Computed values

Compound & Symmetry & System & experiment & Theory & Remark & Result \\
\hline
Na2LaAg(BO3)2 & P21/c & temperature: 300 & - & Boltzmann equation in the hybrid HSE06 & - & average lattice thermal conductivity at room temperature from the Boltzmann transport equation (HSE06) 0.86 W/m·K; HSE06 Boltzmann-transport lattice thermal conductivity κ$_l$ along the poorest-conducting direction at room temperature 0.74 W/m·K; κ$_{ph}$ anisotropy ratio (max/min, 300 K, HSE06-BTE) 1.27; average phonon linewidth-to-frequency ratio at room temperature from the Boltzmann transport equation with HSE06 6.38 %; coherence fraction κ$_C$/κ$_L$ at room temperature (HSE06, BTE) 51.23 % \\
Sr$_7$LaBi$_6$Br$_2$ & Cm & - & - & r²SCAN+rVV10, for the best-conducting or the mean polarisation & above a zero of ε1 at 1.11 eV that is too damped to count & lowest plasmon energy (best-conducting or mean polarization) 11.25 eV \\
AgCu$_3$O$_2$ & I4$_1$32 & temperature: 600, bands: hse06, doping: 21 & - & Boltzmann transport at a constant relaxation time (r²SCAN's bands fitted to HSE06's, with spin-orbit coupling) & - & thermopower at 600 K for electron doping of 10²¹ cm⁻³ within the constant scattering time approximation -51 uV/K; electron conductivity effective mass at n = 10²¹ cm⁻³ and 600 K 0.92 m_e; n-type Fermi surface complexity factor N$_v$*K* (10²¹ cm⁻³, 600 K) 0.9; peak thermoelectric power factor (PF) for electrons at 600 K with a constant relaxation time of 10 fs 10.2 μW/(cm K²); maximum n-type power factor along the best axis at 600 K (τ = 10 fs) 10.2 μW/(cm K²); n-type power factor anisotropy at 600 K (best-axis peak over worst-axis value at the same doping) 1.0 \\
Tc$_2$OsC & P$\bar{6}$m2 & - & - & r²SCAN & - & compression modulus 382 GPa \\
RuBe$_2$ & P$\bar{6}$2m & - & - & r²SCAN & - & magnetization M 0.0 μB per atom \\
ScAlB$_4$ & P6/mmm & - & - & r²SCAN & - & crystal density 3.48 g/cm^3; decomposition energy ΔE$_d$ (compound minus competing phases) 56 meV per atom; atomisation energy per atom 5.88 eV per atom; N(E$_F$) 0.18 per eV per atom \\
AgTe$_3$(10$\bar{1}$4) & R$\bar{3}$m & - & - & r²SCAN+rVV10 & - & workfunction 4.8 eV \\
ordered PtHg$_{0.5}$Cd$_{0.5}$ & I4/mmm & - & - & r²SCAN & - & electrical resistivity at 300 K 5 μΩ cm \\
CrBO$_3$ & R$\bar{3}$c & temperature: 300 & - & r²SCAN & without scattering by spins & r2SCAN Boltzmann-transport lattice thermal conductivity κ$_l$ along the best-conducting direction at room temperature 50.74 W/m·K; r2SCAN-BTE orientationally averaged lattice thermal conductivity at room temperature in the isotopically pure limit 50.09 W/m·K; BTE-calculated LTC along the a axis at room temperature using r2SCAN 50.74 W/m·K; component of the lattice thermal conductivity tensor along b at room temperature (DFT-r2SCAN, BTE) 50.74 W/m·K; c-axis lattice thermal conductivity at room temperature from the Boltzmann transport equation with r2SCAN 45.49 W/m·K \\
Cs$_3$As$_4$OCl$_6$F$_7$ & P1 & - & - & HSE06 & - & clamped-ion dielectric permittivity ε(∞) 2.27; min. optical phonon freq. (Γ point) 19 cm-1; max. Gamma-point phonon frequency (incl. LO/TO splitting) 812 cm-1 \\
MgAl$_3$(10$\bar{1}$1) & R$\bar{3}$m & - & - & r²SCAN & - & workfunction 4.0 eV \\
MgO & Fm-3m & temperature: 300 & thermal conductivity = 40 W/(m K) (298 K) & Boltzmann equation in r²SCAN & - & isotropic average of the lattice thermal conductivity at room temperature at the r2SCAN level 58.2 W/m·K; smallest principal value of the lattice thermal conductivity tensor at room temperature from the Boltzmann transport equation with r²SCAN 58.16 W/m·K; lattice thermal conductivity anisotropy ratio κ$_{max}$/κ$_{min}$ at room temperature (BTE, r2SCAN) 1.00; r2SCAN Boltzmann-equation mean phonon linewidth relative to frequency at room temperature 0.72 %; off-diagonal share of the lattice thermal conductivity at room temperature from r2SCAN Boltzmann transport 0.40 % \\
Li2TiS3 & P-1 & - & - & HSE06, on the structure from r²SCAN & - & high-frequency dielectric constant (HSE06) 7.77 \\
NaAu2Tl & P63/mmc & - & - & r²SCAN & - & theoretical bandgap 0.0 eV \\
Ti$_2$B$_2$C & R$\bar{3}$m & - & - & r²SCAN & - & shear modulus 236 GPa; elastic modulus (E) 542 GPa \\
CaVO$_3$ & P$\bar{1}$ & - & - & r²SCAN+U, with HSE06's ε∞ & - & static dielectric constant 16 \\
LaBi3Ge3Se9S3 & R3c & - & - & r²SCAN & - & volume 30 Å³ per atom \\
Fe4RuSi5 & Pmma & spin-orbit: if heavy & - & isotropic Eliashberg theory in r²SCAN & - & T$_c$ from the isotropic Eliashberg equations using r2SCAN with any SOC correction applied 0.0 K \\
SbTe$_5$(011) & P2/m & - & - & r²SCAN+rVV10 & perhaps lowered by a distortion & surface energy 0.3 J m⁻² \\
Sc$_2$ZrO$_5$ & Cmcm & - & - & r²SCAN & - & average sound velocity v$_m$ 4.52 km/s; maximum sound velocity over all directions 8.43 km/s; lowest elastic wave velocity along any direction 2.64 km/s; polycrystalline specific acoustic impedance ρv_L 32.0 MRayl; minimum lattice thermal conductivity at room temperature (Cahill model) 1.23 W/m·K \\
delafossite CuScO$_2$ & R$\bar{3}$m & temperature: 300 & - & Boltzmann equation in r²SCAN & - & lattice thermal conductivity along the least conductive direction at room temperature (r2SCAN) 19.0 W/m·K; r2SCAN Boltzmann-equation mean phonon linewidth relative to frequency at room temperature 1.76 %; off-diagonal share of the lattice thermal conductivity at room temperature from r2SCAN Boltzmann transport 0.67 % \\
LiAuAl2 & Fm-3m & (210) surface & - & r²SCAN & - & surface energy 0.6 J m⁻² \\
CaSc$_2$O$_4$ & Fd$\bar{3}$m & - & CaSc2O4 (Pnma): volume = 11.80 Å³/atom (diffraction) & r²SCAN & - & volume 13 Å³ per atom \\
BaTaNbSe$_4$ & Pbcm & - & - & HSE06 & - & magnetization M 0.0 μB per atom \\